DFT results

crystal & symmetry & case & theory & remark & CBM effective mass [m_0] & observed \\
\hline
Be2YN2Cl & P-6m2 & +1.6% biaxial strain in the (0001) plane, other dimensions held & GGA-PBEsol & - & 1.07 & - \\
GaAl₂BN₄ & Pm, #6 & - & r²SCAN & - & 0.33 & - \\
W₃MoS₆Se₂ & P3m1, #156 & uniaxially strained by +3% along [112̄0], zero transverse strain & optB88-vdW & - & 0.65 & - \\
defect chalcopyrite CdGa2Se4 & I-4 & - & rSCAN & - & 0.16 & electron mass = 0.14 m_e (single crystal, 13 K, analysis of measured exciton spectra) \\
CuAsCl₄ & C2/m, #12 & - & LDA & doubtful: the gap is so narrow that the bands may be inverted & 0.64 & - \\
SnSi₇C₈ & P3m1, #156 & - & GLLB-SC & - & 0.43 & - \\
Si₈CGe₇ & C2, #5 & (001) biaxial strain, ε = -0.75% & r²SCAN & doubtful & 0.28 & - \\
chalcopyrite ZnSiAs₂ & - & - & GGA-PBE & - & 0.06 & - \\
Ti₂N₂O & Cmc2₁, #36 & shear strain of +2.4% between the [100] and [001] directions & LDA & - & 0.93 & - \\
Li2TaNbO6 & R3 & +2% biaxial strain in the (0001) plane & GGA-PBE & doubtful & 1.41 & - \\
Hf3SiO8 & Immm & - & SCAN & - & 0.87 & - \\
In2AlPAs2 & Imm2 & - & rev-vdW-DF2 & doubtful: the gap is so narrow that the bands may be inverted & 0.03 & - \\
PbPtBr6 & R-3m & - & GGA-PBE & - & 0.52 & - \\
yttrium bismuth chromium oxide (YBiCr₂O₆) & R3, #146 & - & rVV10+U & doubtful & 1.74 & - \\
W₃MoSe₅Te₃ & Pm, #6 & shear strain of +3.6% between the [010] and [001] directions & PBE+D3(BJ) & doubtful & 0.53 & - \\
gallium aluminum nitride (GaAl₂N₃) & P3m1, #156 & shear strain of +4.5% between the [112̄0] and [11̄00] directions & GGA-PBEsol & doubtful & 0.38 & - \\
NbVO5 & Cm & at 8 GPa & GGA-PBE & - & 1.24 & - \\
HfSeS & P3̄m1, #164 & - & r2SCAN+rVV10 & - & 0.53 & - \\
scandium lanthanum aluminum oxide (Sc₂LaAlO₆) & R3, #146 & - & r²SCAN & doubtful & 4.06 & - \\
BeSrF4 & Pmmn & - & LAK & - & 0.56 & - \\
Mo4Se4TeS3 & Cm & +3% uniaxial strain along [100], other dimensions held & PBE+D3(BJ) & - & 0.61 & - \\
calcium scandium vanadium oxide (Ca₂ScVO₆) & I4/m, #87 & (001) biaxial strain, ε = -1% & LDA & - & 0.92 & - \\
hafnium zirconium oxide (Hf₃ZrO₈) & P4̄2m, #111 & -2% strain applied along the [001] axis & LDA & - & 0.77 & - \\
W₄S₇Se & P3m1, #156 & -3% strain applied along the [112̄0] axis & GFN1-xTB (tight binding) & doubtful: it relaxed to a cell whose proportions differ from the given one's by over 8% & 1.07 & - \\